Na3Ca2NbSe6 [C2/m] by r2SCAN+rVV10 => average volume per atom 24.2 A^3/atom
hexagonal Hf2PtAl3 [#194] by r2SCAN => average volume per atom 16.8 A^3/atom
monoclinic LiTl2EuCl6 [#14] by r2SCAN+rVV10 => average volume per atom 26.6 A^3/atom
HfNi2ZnSb2 [I-42d] by r2SCAN => average volume per atom 18.1 A^3/atom
LaGaSb2 [C2221] by r2SCAN+rVV10 => average volume per atom 27.5 A^3/atom
tetragonal Y5Ir2Au [#140] by r2SCAN => average volume per atom 24.5 A^3/atom
orthorhombic RbPbGaSe3 [#63] by r2SCAN+rVV10 => average volume per atom 30.8 A^3/atom
cubic Cs2EuSnCl6 [#225] by r2SCAN+rVV10 => average volume per atom 34.5 A^3/atom
tetragonal LaFeIrSi2 [#119] by r2SCAN => average volume per atom 17.2 A^3/atom
YSc2Mg [Immm] by r2SCAN => average volume per atom 26.3 A^3/atom
triclinic C24H20Cl2N4 [#2] by r2SCAN+rVV10 => average volume per atom 9.7 A^3/atom
monoclinic La6Pt3Ag [#11] by r2SCAN => average volume per atom 31.7 A^3/atom
SrFeAlO4 [I-4] by r2SCAN+U => average volume per atom 15.0 A^3/atom
rhombohedral Np6PuN12 [#148] by r2SCAN => average volume per atom 13.7 A^3/atom
orthorhombic BiAuO3 [#62] by r2SCAN+rVV10 => average volume per atom 14.5 A^3/atom
triclinic Re2Te3S [#2] by r2SCAN+rVV10 => average volume per atom 24.0 A^3/atom
tetragonal Ti4MoFe3 [#123] by r2SCAN => average volume per atom 13.5 A^3/atom
HfCu7Al5 [Imm2] by r2SCAN => average volume per atom 13.5 A^3/atom
orthorhombic MgSn3Br8 [#21] by r2SCAN+rVV10 => average volume per atom 33.3 A^3/atom
monoclinic Sc6PdAs2S3 [#12] by r2SCAN => average volume per atom 19.0 A^3/atom
monoclinic Ca2ScCrO6 [#14] by r2SCAN+U => average volume per atom 11.3 A^3/atom
trigonal Rb2LaGdO4 [#164] by r2SCAN => average volume per atom 18.7 A^3/atom
tetragonal Mg2Rh5GaSi2 [#127] by r2SCAN => average volume per atom 14.5 A^3/atom
BaSrCuO3 [Imm2] by r2SCAN => average volume per atom 15.8 A^3/atom
trigonal CrTeSe [#156] by r2SCAN+rVV10 => average volume per atom 23.3 A^3/atom
orthorhombic LaIrAl4 [#51] by r2SCAN => average volume per atom 19.2 A^3/atom
orthorhombic NbWSi [#62] by r2SCAN => average volume per atom 15.5 A^3/atom
beta-Er(BH4)3 by r2SCAN => average volume per atom 10.0 A^3/atom
monoclinic C4H10Cl2CuN2O4 [#15] by r2SCAN+rVV10 => average volume per atom 9.8 A^3/atom; vs observed: volume = 10.11 Å³/atom (120 K, diffraction)
MgZn2O3 [Immm] by r2SCAN => average volume per atom 9.6 A^3/atom
hexagonal CaIr2 [#194] by r2SCAN => average volume per atom 17.7 A^3/atom
rhombohedral PaOBrCl [#160] by r2SCAN+rVV10 => average volume per atom 22.6 A^3/atom